SrxBa1−xTiO3 (x = 0.619) (No. 221), randomly mixed alloy; r²SCAN (remark: The cell didn't keep the structure that is given, since the atoms of one kind of site moved 0.09 Å together, so its values are those of a distorted form); average volume per atom: 12.3 Å³/atom
Bi2RhSe4Br (C2/m); r²SCAN+rVV10; average volume per atom: 25.7 Å³/atom
AlGaPd2Ba2 (No. 72); r²SCAN+rVV10; average volume per atom: 26.8 Å³/atom
MgCa2I6 (No. 162); r²SCAN+rVV10; average volume per atom: 38.4 Å³/atom
AgAlTeS (No. 122), randomly mixed alloy; r²SCAN+rVV10; average volume per atom: 25.1 Å³/atom
Mg0.938Ni0.062S (Fm-3m), random alloy; r²SCAN; average volume per atom: 17.4 Å³/atom
Y3Ni4B4C3 (I4/mmm); r²SCAN; average volume per atom: 11.5 Å³/atom [measured: volume 11.59 Å³/atom (diffraction)]
NiNbGe (No. 62); r²SCAN; average volume per atom: 14.1 Å³/atom